r²SCAN0 gives spinel Fe2ZnO4 a bulk modulus of 201 GPa. Measurements on it find a bulk modulus of 166 GPa (normal spinel, powder).
BEEF-vdW gives rock-salt EuSe a long-wavelength transverse optical (TO) phonon frequency of 120 cm-1. Measurements on it find a zone-centre TO phonon of 127.8 cm⁻¹ (cubic, 300 K, IR measurement).
r²SCAN+D3 predicts that MnPb2O4 (P-421c, No. 114) has a unit-cell parameter a of 12.792 Å and a cell length c of 5.113 Å. Experimentally, MnPb2O4 (P-421c) has a = 12.773, c = 5.142 Å (diffraction).
vdW-DF2 predicts that orthorhombic BeSiN2 (Pna21) has an elastic stiffness coefficient c33 of 494 GPa, an elastic stiffness coefficient c44 of 159 GPa and an elastic stiffness coefficient c66 of 186 GPa.